We ran DFT-PBEsol on the (110) facet of C1b MnPtSb (4.4 Å thin film) and found that its magnetization M is 1.40 μB per atom.
We ran WC on a neutral Si vacancy (7-fold site) in TiNiSi4 (R-3m) (24-atom cell) and found that its electronic density of states near the Fermi level (within about 0.4 eV) is 0.434 states/eV per atom.
When Mg4ZnO5 (I4/mmm) is calculated with DFT-PBEsol, the stiffness matrix element C13 is 104.9 GPa, the stiffness matrix element C33 is 291.0 GPa and the stiffness matrix element C44 is 129.8 GPa.
When Mg2CrMoO8 (No. 38) is calculated with SevenNet-l3i5 (machine-learned potential), the volume per atom is 13.3 Å³/atom.
Experimentally, CsCl (Fm-3m) has a = 6.94 Å (β, NaCl type) and a density of 3.23 g/cm³ (halite type, high-temperature phase). When rock-salt caesium chloride (No. 225) is calculated with DFT-PBEsol, the a is 6.900 Å, the calculated density is 3.404 g/cm^3, the mean NN distance is 3.450 Å and the minimum nearest-neighbour distance is 3.450 Å.
We ran DFT-PBE on MgCd2Te3 (No. 156) and found that its enthalpy of formation is -0.60 eV/atom.
Experimentally, WS2 (R3m) has an optical gap of 2.02 eV (film, 1 layer, photoluminescence band centre). We ran GLLB-SC on an ultrathin sheet of 3R-tungsten(IV) sulfide (1 monolayer) and found that its theoretical E_gap is 2.52 eV.
We ran DFT-r2SCAN on the (100) facet of ordered ZnSe0.5Te0.25S0.25 (No. 121) (8.5 Å thin film) and found that its E_surf is 0.91 J m-2.
When ordered Sn0.5Si0.25Ge0.25O2 (No. 44) is calculated with MS2 (remark: doubtful: it includes the strain energy of another functional's geometry), the alloy formation enthalpy from the I41md parent compounds SnGeO4 and SnSiO4 is 2.930 meV atom⁻¹.
When ordered Sc0.5Ga0.5BN2 (No. 5) is calculated with DFT-PBEsol, the theoretical E_gap is 2.30 eV.
Experiment gives MoN (phase not stated) a work function of 5.33 eV (capacitor top electrode material). When the (10-10) surface of MoN (P63/mmc) (7.4 Å film) is calculated with DFT-PBEsol, the workfunction is 4.81 eV.
We ran DFT-HSE06 on SnC (P63mc) and found that its theoretical maximum gap around the Fermi energy is 1.799 eV and its theoretical energy of the lowest unoccupied state relative to the highest occupied state is 1.799 eV.
When the (110) surface of WGeSi (I4mm) (9.3 Å film) is calculated with revPBE (remark: doubtful: it includes the strain energy of another functional's geometry), the E_surf is 1.84 J m-2.
When a (110) slab of MgSiN2 (magnesium silicon nitride) (around 10 Å in thickness, indices relative to the ordered structure's axes, outermost Mg exchanged for Be) is calculated with DFT-PBEsol, the theoretical E_gap is 2.74 eV.
When the (110) facet of NbMo (No. 221) (11.4 Å thin film) is calculated with DFT-PBEsol, the electronic density of states near the Fermi level (within about 0.2 eV) is 0.854 states/eV per atom.
We ran DFT-PBEsol on the (010) facet of TiVCo2Si2 (No. 11) (5.5 Å thin film) (remark: doubtful: it includes the strain energy of another functional's geometry) and found that its E_surf is 3.05 J m-2.
When the (001) facet of scheelite-type CaZnF4 (11.2 Å thin film) is calculated with DFT (LDA), the conduction band minimum below the vacuum level is 4.02 eV.
When a neutral vacant O site (site 4 of 6) in α-Bi2SeO5 (No. 39) (periodic cell with 32 atoms) is calculated with HSE06@PBE, the theoretical maximum gap around the Fermi energy is 2.595 eV and the theoretical energy of the lowest unoccupied state relative to the highest occupied state is 2.595 eV.
When a neutral vacant Cl site (5-fold site) in Rb3Cr2Cl9 (No. 194) (periodic cell with 28 atoms) is calculated with DFT-PBEsol, the net spin magnetic moment per cell is 13 μ_B and the largest single-site spin moment (m_max) is 3.154 μ_B.
When Mn substituting for Cu in L10 NiCu (P4/mmm) (1 in 16) is calculated with DFT-PBE, the ΔE_sub is -0.46 eV.
When the (100) facet of ordered Ga0.8Al0.2P (No. 82) (8.7 Å thin film) is calculated with DFT-PBE, the ionization potential is 4.63 eV.
When Co2NiRuSi8 (No. 69) is calculated with DFT-PBEsol, the a is 7.576 Å, the length of lattice vector b is 7.576 Å and the cell length c is 11.01 Å.
We ran MS2 on the (110) surface of AlSb (F-43m) (11.0 Å film) (remark: doubtful: it includes the strain energy of another functional's geometry) and found that its E_surf is 0.70 J m-2.
We ran B3LYP on a neutral vacant P site in Al3PAs2 (No. 119) (periodic cell with 30 atoms) and found that its theoretical maximum gap around the Fermi energy is 1.572 eV and its theoretical energy of the lowest unoccupied state relative to the highest occupied state is 0.000 eV.